{"formula": "MnTi3", "sg": "No. 71", "xc": "PET-OMat-S (machine-learned potential)", "remark": "without LO-TO splitting", "top optical phonon [cm⁻¹]": 272}
{"formula": "CuRhTi", "sg": "No. 15", "case": "(010) in-plane biaxial strain of +1.5%", "xc": "hybrid DFT (HSE06)", "remark": "without LO-TO splitting", "top optical phonon [cm⁻¹]": 268}
{"formula": "barium antimonate", "sg": "No. 123", "case": "(001) in-plane biaxial strain of +2%", "observed": "unstrained BaSb2O6 (P-31m): volume = 15.59 Å³/atom (294 K, diffraction)", "xc": "hybrid DFT (HSE06)", "volume [Å³ per atom]": 14.2}
{"formula": "GaCu2PSe4", "sg": "No. 121", "xc": "DFT (r2SCAN)", "lowest optical phonon at the zone centre (negative if imaginary) [cm⁻¹]": 43.22}